Computed values

We ran r2SCAN+rVV10 on As2Cu2Na (space group I4/mmm) and found that its density is 5.85 g/cm^3, its decomposition energy (negative if stable) is -28 meV per atom, its E_coh is 3.37 eV/atom and its total density of states (TDOS) at EF is 0.23 per eV per atom.
When BaIr2P2 (space group I4/mmm) (compare: structure) is calculated with GGA-PBE, the volume per atom (PBE) is 20.19 A^3/atom and the GGA-PBE formation energy E_form is -0.867 eV/atom. In the lab, it shows a volume of 19.58 Å³/atom (diffraction).